Computed values

Task: estimate the DFT-HSE06 result for Mg9Si5 (P6_3/m, hexagonal).
Answer: theoretical Eg (direct) 0.45 eV

Task: estimate the r2SCAN+rVV10 result for ZnAl2SiAs4 (I-4, tetragonal).
Answer: theoretical Eg (direct) 1.42 eV

Q: What does r2SCAN+rVV10 give for SrAs (P-62m)?
A: The theoretical Eg (direct) is 1.09 eV.

Task: estimate the DFT-HSE06 result for BaMg2BiSb (Pnma, orthorhombic).
Answer: theoretical Eg (direct) 1.20 eV

Task: estimate the HSE06+D3 result for ZnGa2SiSb4 (Pmn2_1, orthorhombic).
Answer: theoretical Eg (direct) 0.94 eV, theoretical band gap including spin-orbit coupling 0.73 eV, calculated density 5.55 g/cc and energy above the lowest-energy combination of other phases 41 meV atom⁻¹

Task: estimate the DFT-r2SCAN result for CaSc2BC3 (Cmcm, orthorhombic).
Answer: theoretical Eg (direct) 0.43 eV

Q: What does r2SCANh give for GeSi4As4 (I-4, tetragonal)?
A: The theoretical Eg (direct) is 1.96 eV and the calculated density is 4.09 g/cc.

Q: What does DFT-HSE06 give for MgH2Te2 (P-3m1, trigonal)?
A: The theoretical Eg (direct) is 2.99 eV and the theoretical band gap including spin-orbit coupling is 2.79 eV.

Q: What does r2SCANh give for ZnI2Cl (C2)?
A: The theoretical Eg (direct) is 2.94 eV, the theoretical band gap including spin-orbit coupling is 2.58 eV, the calculated density is 3.87 g/cc and the energy above the lowest-energy combination of other phases is 11 meV atom⁻¹.

Task: estimate the r2SCANh result for LiBiO2 (C2/c).
Answer: theoretical Eg (direct) 2.92 eV, calculated density 6.77 g/cc and energy above the lowest-energy combination of other phases 64 meV atom⁻¹

Task: estimate the HSE06+D3 result for beta-GaSe (P6_3/mmc, hexagonal).
Answer: theoretical Eg (direct) 1.73 eV, theoretical band gap including spin-orbit coupling 1.63 eV, calculated density 5.25 g/cc and energy above the lowest-energy combination of other phases -85 meV atom⁻¹
In the lab, it shows a smallest direct gap of 1.97 eV (powder, diffuse reflectance), a band gap of 2.0 eV and a density of 5.03 g/cm³ (hexagonal).

Task: estimate the r2SCAN+U result for RuWO4 (P2_12_12, orthorhombic).
Answer: theoretical Eg (direct) 1.07 eV

Q: What does DFT-HSE06 give for ErCl3 (C2/m, monoclinic) (remark: 4f levels left out)?
A: The theoretical Eg (direct) is 6.27 eV.

Q: What does DFT-HSE06 give for Na4ZnO3 (Cc, monoclinic)?
A: The theoretical Eg (direct) is 2.79 eV.

Task: estimate the DFT-HSE06 result for InTaF6 (R-3, rhombohedral).
Answer: theoretical Eg (direct) 4.56 eV and theoretical band gap including spin-orbit coupling 4.45 eV

Q: What does DFT-HSE06 give for K3SbTe3 (P2_13, cubic)?
A: The theoretical Eg (direct) is 2.40 eV.

Task: estimate the DFT-r2SCAN result for Zr2TiO6 (Pbcn, orthorhombic).
Answer: theoretical Eg (direct) 3.90 eV

Task: estimate the DFT-HSE06 result for BiCu2O2(PO4) (Pnma, orthorhombic).
Answer: theoretical Eg (direct) 3.64 eV, calculated density 6.39 g/cc and energy above the lowest-energy combination of other phases 3 meV atom⁻¹

Q: What does DFT-HSE06 give for As2O5 (Pnma, orthorhombic)?
A: The theoretical Eg (direct) is 2.95 eV, the calculated density is 4.74 g/cc and the energy above the lowest-energy combination of other phases is 66 meV atom⁻¹.
As measured, As2O5 (phase not stated) has a density of 4.32 g/cm³ (amorphous powder).

Q: What does DFT-HSE06 give for SiS2 (Pna21)?
A: The theoretical Eg (direct) is 4.34 eV, the calculated density is 2.27 g/cc and the energy above the lowest-energy combination of other phases is 83 meV atom⁻¹.
In experiments on SiS2 (orthorhombic, Ibam), the density is 2.04 g/cm³.

Task: estimate the DFT-HSE06 result for GeS (R-3m, rhombohedral).
Answer: theoretical Eg (direct) 0.83 eV
In experiments on GeS (Pnma), the smallest direct gap is 1.6 eV (single crystal, room-temperature absorption).

Q: What does DFT-HSE06 give for Ag2SiO3 (P2_12_12_1, orthorhombic)?
A: The theoretical Eg (direct) is 1.80 eV.

Task: estimate the DFT-HSE06 result for Zr3TaO3NS4 (C2/m, monoclinic).
Answer: theoretical Eg (direct) 1.58 eV and theoretical band gap including spin-orbit coupling 1.53 eV

Q: What does DFT-HSE06 give for TlHg3Cd3SnSb3Se12 (R3, rhombohedral)?
A: The theoretical Eg (direct) is 2.39 eV.

Q: What does DFT-HSE06 give for SiCH3 (P-3, trigonal)?
A: The theoretical Eg (direct) is 2.26 eV.

Q: What does DFT-HSE06 give for LiZn2GeO3N (Pmn2_1, orthorhombic)?
A: The theoretical Eg (direct) is 3.44 eV, the calculated density is 4.89 g/cc and the energy above the lowest-energy combination of other phases is 65 meV atom⁻¹.

Task: estimate the DFT-HSE06 result for Au2InGaTe4 (Pccm).
Answer: theoretical Eg (direct) 1.24 eV

Q: What does DFT-HSE06 give for Zr2Ta2O9 (Pm, monoclinic)?
A: The theoretical Eg (direct) is 4.63 eV and the energy above the lowest-energy combination of other phases is 14 meV atom⁻¹.

Q: What does DFT-HSE06 give for AcHO (F-43m, cubic)?
A: The theoretical Eg (direct) is 5.04 eV.

Q: What does DFT-r2SCAN give for Al4Si2C5 (R-3m, rhombohedral)?
A: The theoretical Eg (direct) is 1.99 eV.

Q: What does DFT-HSE06 give for Tl2Ca2Pb2Mg3Ge4Se16 (I-42d, tetragonal)?
A: The theoretical Eg (direct) is 2.40 eV, the calculated density is 5.29 g/cc and the energy above the lowest-energy combination of other phases is 30 meV atom⁻¹.

Q: What does r2SCAN+U give for lithium niobate-type MgTiO3?
A: The theoretical Eg (direct) is 4.14 eV.
In experiments on MgTiO3 (R-3), the band gap is 3.7 eV (298 K).